| Formula | Space group | Case | Functional | Remark | Result | experiment |
|---|---|---|---|---|---|---|
| trigonal Al2NP | #156 | (11-20) facet, film thickness 5.2 Å | GGA-PBEsol | - | E_vac − E_CBM 4.01 eV | - |
| hexagonal ScTaN2 | #194 | O incorporated on the N sublattice (O_N), 1/16 substitution | MACE-MPA-0 (machine-learned potential) | - | ΔE_sub -1.40 eV | - |
| cubic rubidium auride | #221 | Zn incorporated on the Au sublattice (Zn_Au), 1/16 substitution | r²SCAN | doubtful | total spin magnetic moment of the cell 0.250 μB; maximum local spin moment 0.040 μB | - |
| monoclinic BaLa2Cl8 | #12 | - | GGA-PBEsol | - | shortest interatomic contact 2.857 Å | - |
| trigonal AlInI6O18 | #143 | - | HSE06@PBE | - | theoretical E_g 4.74 eV | - |
| tetragonal Nb2Rh5Cu2Al5 | #99 | - | GGA-PBEsol | - | volume 13.6 Å^3/atom | - |
| tetragonal Ba2ZrSnO6 | #123 | Bi incorporated on the Zr sublattice (Bi_Zr), 1/4 substitution | MACE-MPA-0 (machine-learned potential) | - | ΔE_sub 7.51 eV | - |
| tetragonal Ge2SiC | #115 | Sb incorporated on the Si sublattice (Sb_Si), 1/8 substitution | r²SCAN | - | lattice parameter a 3.606 Å; unit-cell parameter c 5.176 Å; avg. dopant–NN distance (4 neighbors) 2.533 Å; atomic volume change ΔΩ/Ω_0 2.568 % | - |
| rhombohedral HfMoFe2Sb2 | #160 | (11-20) facet, film thickness 4.2 Å | PET-OMat-S (machine-learned potential) | - | γ_surf 1.55 J/m2 | - |
| rhombohedral PtNiCuAl3 | #160 | Sn incorporated on the Al sublattice (Sn_Al) (next to 3 Al, 3 Cu, 3 Ni and 1 Pt), 1/12 substitution | GGA-PBEsol | - | density of electronic states g(E) within roughly 0.4 eV on either side of the Fermi level 0.494 states/eV per atom | - |
| Mg2CdZn3O6 | Pmmm | - | GGA-PBEsol | - | crystallographic density D_x 6.106 g/cc; ⟨d_NN⟩ 2.117 Å; lattice parameter a 3.055 Å; b lattice parameter 4.382 Å; unit-cell parameter c 9.205 Å; mean interatomic distance between magnesium and its 6 nearest neighbouring atoms 2.177 Å | - |
| rhombohedral K2Ba3Ca3 | #160 | - | PET-OMAD-S (machine-learned potential) | - | maximum zone-centre vibrational frequency of the computational cell 117.0 cm^-1 | - |
| germanium diselenide | - | neutral Ge-site vacancy (V_Ge) in a sheet, Ge-rich environment, 36 atoms per supercell | SevenNet-l3i5 (machine-learned potential) | - | formation enthalpy 2.77 eV | - |
| hexagonal ZrBeSi | #194 | (11-20) facet, film thickness 7.4 Å | HSE | doubtful: the k-points may have missed a band edge, or a crossing of bands | theoretical E_g 0.18 eV | - |
| Ru2P | Fm-3m | - | r²SCAN | - | volume 14.0 Å^3/atom | Ru2P (Pnma): volume = 13.09 Å³/atom (diffraction) |
| Tl3Ga3Se5Te | Cm | - | r2SCAN+D4 | - | formation energy from the elements -0.44 eV/atom | - |